Simulation summary

Compound  Symmetry  System  Method  Remark  Result  measured
Fe₂Pd₈Ag intermetallic  #12  -  PBEsol+SOC  -  theoretical band gap 0.0 eV  -
Ga3AlP2Sb2  R3m  Cd substituting for Ga (site 1 of 3), 1 in 12  HSE  -  density of states within about 0.4 eV of the Fermi level 0.101 states/eV per atom  -
gadolinium nickel oxide GdNi₂O₄  #88  Zn_Ni defect, 1 in every 8 substituted  HSE  -  net spin moment of the cell 32 μB; largest spin moment on one atom 6.936 μB  -
Y5SnSe4  I4/m  Te substituting for Se, 1 in 12  OFR2  -  density of states within about 0.4 eV of the Fermi level 0.431 states/eV per atom  -
SrCa₂Pd₂ intermetallic  #127  (100) surface plane, 3.9 Å slab  HSE  doubtful  work function 2.4 eV  -
strontium copper chromium arsenide SrCuCrAs₂  #119  (100) surface plane, 8.0 Å slab  r²SCAN  -  mean distance to the nearest neighbour 2.554 Å; distance between the film's outermost nuclei 9.649 Å; shortest distance between two atoms 2.331 Å  -
Ba₂Pt₅Au₅ intermetallic  #47  Hg_Au defect (next to 2 Au and 4 Pt), with 20% mercury  r²SCAN  -  density of states within about 0.4 eV of the Fermi level 0.380 states/eV per atom  -
Nb7Mo5  Cmmm  W substituting for Mo (next to 4 Mo and 4 Nb), 1 in 10  optB88-vdW  -  density of states within about 0.4 eV of the Fermi level 0.831 states/eV per atom  -
vanadium manganese cobalt silicide VMnCoSi  #216  -  PBEsol+DMFT  -  largest lasting moment of a d shell in the paramagnet 0.474 μB; largest instantaneous moment of a d shell 1.813 μB; mass enhancement of the quasiparticles 1.607  -
Co₂Pd₃ intermetallic  #166  V_Co× defect, supercell size: 35 atoms  r²SCAN  -  mean outward shift of the defect site's first shell of neighbours 0.042 Å  -
CoCu₂Al₃ intermetallic  #156  (112̄0) surface plane, 4.1 Å slab  GGA-PBEsol  doubtful  net magnetic moment 0.2 μB per atom  -
Mg₂YNi intermetallic  -  (001)-cut slab, about 12 Å thick, orientation given in the ordered crystal's axes, with cadmium in place of the outermost magnesium  HSE  -  density of states within about 0.2 eV of the Fermi level 0.404 states/eV per atom  -
In6Sn  R-3  (11-20) surface, 14.0 Å film  r²SCAN  doubtful  density of states within about 0.2 eV of the Fermi level 0.360 states/eV per atom  -
strontium iron cobalt oxide Sr₃Fe₂CoO₉  #164  K_Sr defect (site 2 of 2), 1 in every 9 substituted  GGA-PBEsol  -  density of states within about 0.4 eV of the Fermi level 0.333 states/eV per atom; spin polarisation near the Fermi level -51.47 %; net spin moment of the cell 28.09 μB; largest spin moment on one atom 2.503 μB  -
Nb2O5  C2/m  -  r²SCAN  doubtful: a label or description may not fit the structure that was computed  hole mass (harmonic mean over directions) 1.208 m_e; shear modulus (Hill average) 24.83 GPa; Young's modulus (Hill average) 65.86 GPa  Nb2O5 (P2/m): shear modulus 58.5 GPa (polycrystal, 295 K, sonic resonance); Nb2O5 (phase not stated): Young's modulus 180 GPa (298 K)
CHf₂Sn  #166  Y_Hf defect, 1 in every 14 substituted  GGA-PBEsol  -  substitution energy 0.1 eV  -